First-principles data

| Compound | Symmetry | Theory | Remark | Result | expt. |
|---|---|---|---|---|---|
| Nb3Br8 | R-3m | revPBE | it relaxed far from the starting structure | lattice constant a 7.239 Å; lattice constant c 53.132 Å | a = 7.08, c = 38.975 Å (β) |
| monoclinic NbS2Cl2 | C2/m, monoclinic | HSEsol | - | lattice constant a 6.216 Å; lattice constant b 10.976 Å; lattice constant c 7.210 Å; cell angle β 110.16 degrees | a = 6.278, b = 11.091, c = 6.693 Å (crystal structure determination, on the paper's own axes) |
| tetragonal scheelite BiVO4 | I41/a | r2SCAN0 | - | lattice constant a 5.086 Å; lattice constant c 11.566 Å | a = 5.147, c = 11.722 Å (tetragonal scheelite type) |
| B2 GaRu | - | r²SCAN | - | lattice constant a 2.999 Å | a = 3.01 Å (CsCl type) |